{"formula": "TaNbRuN3", "sg": "Amm2, orthorhombic", "xc": "PET-OMAD-S (machine-learned potential)", "lowest optical phonon frequency at Γ (imaginary shown as negative) [cm⁻¹]": -149.5}
{"formula": "InNbO4", "sg": "F-43m, cubic", "case": "with the lattice vectors of YNbO4", "xc": "BEEF-vdW", "remark": "without LO-TO splitting", "highest-frequency Γ mode without LO–TO splitting [cm⁻¹]": 847, "experiment": "unstrained InNbO4 (P2/c): highest zone-centre phonon = 817 cm⁻¹ (powder, Raman spectroscopy)"}
{"formula": "LaZnSi", "sg": "P63/mmc", "xc": "HISS", "mean atomic volume [Å³/atom]": 22.5}
{"formula": "Ti2Co3NiAl6", "sg": "I4mm, tetragonal", "case": "under 1.5 GPa", "xc": "OFR2", "mean atomic volume [Å³/atom]": 12.7}
{"formula": "ScNbO4", "sg": "Pnc2", "xc": "PBEsol", "bulk modulus B [GPa]": 165}
{"formula": "ordered TiTa0.5Nb1.5", "sg": "Cmmm, orthorhombic", "xc": "r2SCAN", "enthalpy of formation [eV/atom]": 0.06}
{"formula": "GeO", "sg": "Fm-3m, cubic", "xc": "LDA", "mean atomic volume [Å³/atom]": 12.5}
{"formula": "Hg2Zn2Se3Te", "sg": "Pm", "xc": "PET-OMAD-S (machine-learned potential)", "mean atomic volume [Å³/atom]": 26.8}
{"formula": "ScRhPtZn", "sg": "F-43m, cubic", "xc": "r2SCAN", "mean atomic volume [Å³/atom]": 15.2}
{"formula": "AgCuIn2Te4", "sg": "I-4, tetragonal", "xc": "r2SCAN", "lowest optical phonon frequency at Γ (imaginary shown as negative) [cm⁻¹]": 39.80, "orientation-averaged phonon thermal conductivity at 300 K [W/mK]": 3.497, "κph(300 K) perpendicular to the c axis [W/mK]": 3.506, "lattice thermal conductivity κL along c at 300 K [W/mK]": 3.479, "average lattice thermal conductivity of the isotopically pure crystal at 300 K [W/mK]": 3.514}
{"formula": "PbGe8C", "sg": "R3m, rhombohedral", "xc": "r²SCAN+rVV10", "mean atomic volume [Å³/atom]": 22.0}
{"formula": "ReMo2Se2Te4", "sg": "P-6m2, hexagonal", "xc": "rVV10", "mean atomic volume [Å³/atom]": 25.7}
{"formula": "Ba2AuAs", "sg": "Fm-3m", "xc": "LDA", "calculated min. direct gap [eV]": 0.638}
{"formula": "CdRh2O4", "sg": "Fd-3m", "xc": "PBEsol", "mean atomic volume [Å³/atom]": 12.0}
{"formula": "Ta3VC4", "sg": "Pm-3m, cubic", "xc": "BEEF-vdW", "aggregate compressional wave velocity VP [km s⁻¹]": 6.905, "transverse sound velocity vt of the polycrystalline aggregate [km s⁻¹]": 4.082, "elastic-constant Debye temperature TD [K]": 609.3}
{"formula": "YAuZn2Ga", "sg": "I-4m2, tetragonal", "xc": "r2SCAN", "electronic density of states near the Fermi level (within about 0.2 eV) [states/eV per atom]": 0.453}